Calculated properties

ScTlCaN<sub>2</sub> in R3m | PET-OMat-S (machine-learned potential) (remark: without LO-TO splitting) | highest phonon wavenumber at q = 0 (without LO–TO splitting): 533 cm^-1
Zr<sub>2</sub>As<sub>3</sub>PS<sub>12</sub> in Pm, under +1.5% shear between [001] and [010] | r2SCAN+D3(BJ) (remark: without LO-TO splitting) | highest phonon wavenumber at q = 0 (without LO–TO splitting): 631 cm^-1
BiSbSe<sub>3</sub> in Immm | MACE-MPA-0 (machine-learned potential) (remark: without LO-TO splitting) | highest phonon wavenumber at q = 0 (without LO–TO splitting): 160 cm^-1
Al<sub>2</sub>PSb in R3m, -1.6% biaxial strain parallel to (11-20) | PET-OMAD-S (machine-learned potential) (remark: without LO-TO splitting) | highest phonon wavenumber at q = 0 (without LO–TO splitting): 424 cm^-1
ZrPtS4 in P2/m | PBE+D3(BJ) (remark: without LO-TO splitting) | highest phonon wavenumber at q = 0 (without LO–TO splitting): 342 cm^-1
WGeSi in I4mm | GGA-PBEsol (remark: without LO-TO splitting) | highest phonon wavenumber at q = 0 (without LO–TO splitting): 375 cm^-1
omeiite (OsAs<sub>2</sub>), +1.5% biaxial strain parallel to (010) | GGA-PBEsol (remark: without LO-TO splitting) | highest phonon wavenumber at q = 0 (without LO–TO splitting): 317 cm^-1
1T-SnSe<sub>2</sub>, -1.5% [1-100] uniaxial strain | PET-OMat-S+D3(BJ) (machine-learned potential) (remark: without LO-TO splitting) | highest phonon wavenumber at q = 0 (without LO–TO splitting): 249 cm^-1
ZnSn<sub>3</sub>O<sub>4</sub> in Pmm2, -0.75% biaxial strain parallel to (001) | PBE+D3(BJ) (remark: without LO-TO splitting) | highest phonon wavenumber at q = 0 (without LO–TO splitting): 549 cm^-1
Co<sub>2</sub>Hf in Fd-3m | GGA-PBEsol (remark: without LO-TO splitting) | highest phonon wavenumber at q = 0 (without LO–TO splitting): 327 cm^-1
AuZnGe<sub>2</sub> in Pmn2<sub>1</sub> | PET-OMAD-S (machine-learned potential) (remark: doubtful: it relaxed to a cell whose proportions differ from the given one's by over 8%; without LO-TO splitting) | highest phonon wavenumber at q = 0 (without LO–TO splitting): 197 cm^-1
AlTa in Cmmm | r²SCAN (remark: without LO-TO splitting) | highest phonon wavenumber at q = 0 (without LO–TO splitting): 311 cm^-1
marcasite FeS2 in Pnnm, +2% biaxial strain in the (001) plane, other dimensions held | DFT-LDA (remark: without LO-TO splitting) | highest phonon wavenumber at q = 0 (without LO–TO splitting): 462 cm^-1 [expt.: unstrained FeS2 (Pnnm): highest zone-centre phonon = 455 cm⁻¹ (Raman scattering)]
SiGe in P6<sub>3</sub>mc, -4.5% biaxial strain parallel to (11-20) | PET-OMAD-S (machine-learned potential) (remark: without LO-TO splitting) | highest phonon wavenumber at q = 0 (without LO–TO splitting): 502 cm^-1 [expt.: Si0.5Ge0.5 (diamond-type random alloy, Fd-3m): highest zone-centre phonon = 490 cm⁻¹ (film, 300 K, Raman scattering)]
B2 GaNi in Pm-3m | GGA-PBEsol (remark: without LO-TO splitting) | highest phonon wavenumber at q = 0 (without LO–TO splitting): 214 cm^-1
HgCd<sub>2</sub>S<sub>2</sub>Se in P3m1, ε<sub>biax</sub> = +1.6% in the (0001) plane, all other strains zero | r²SCAN (remark: without LO-TO splitting) | highest phonon wavenumber at q = 0 (without LO–TO splitting): 272 cm^-1
WCrO6 in P6/mmm | PET-OMat-S (machine-learned potential) (remark: without LO-TO splitting) | highest phonon wavenumber at q = 0 (without LO–TO splitting): 953 cm^-1
SrMg in Pm-3m | GGA-PBE (remark: without LO-TO splitting) | highest phonon wavenumber at q = 0 (without LO–TO splitting): 164 cm^-1
δ-TiN | r²SCAN (remark: without LO-TO splitting) | highest phonon wavenumber at q = 0 (without LO–TO splitting): 520 cm^-1
AgI in Fm-3m | GGA-PBEsol (remark: without LO-TO splitting) | highest phonon wavenumber at q = 0 (without LO–TO splitting): 67 cm^-1 [expt.: AgI (P63mc): highest zone-centre phonon = 112 cm⁻¹ (nanostructure, Raman scattering)]
MoPbS<sub>4</sub> in Cmmm | MACE-MPA-0 (machine-learned potential) (remark: without LO-TO splitting) | highest phonon wavenumber at q = 0 (without LO–TO splitting): 329 cm^-1
cubic perovskite MgKF<sub>3</sub> in Pm-3m, +3.6% biaxial strain parallel to (001) | PBEsol+D3(BJ) (remark: without LO-TO splitting) | highest phonon wavenumber at q = 0 (without LO–TO splitting): 554 cm^-1 [expt.: unstrained MgKF3 (cubic perovskite, Pm-3m): highest zone-centre phonon = 498 cm⁻¹ (highest of three infrared-active f1u modes, infrared absorption)]
PbTe in P6<sub>3</sub>/mmc | GGA-PBE (remark: without LO-TO splitting) | highest phonon wavenumber at q = 0 (without LO–TO splitting): 103 cm^-1 [expt.: PbTe (rocksalt, Fm-3m): highest zone-centre phonon = 31.46 cm⁻¹ (296 K, inelastic neutron scattering)]
Zn<sub>2</sub>Cd<sub>4</sub>S<sub>5</sub>Te in P3m1, under an applied pressure of 1 GPa | GGA-PBE (remark: without LO-TO splitting) | highest phonon wavenumber at q = 0 (without LO–TO splitting): 317 cm^-1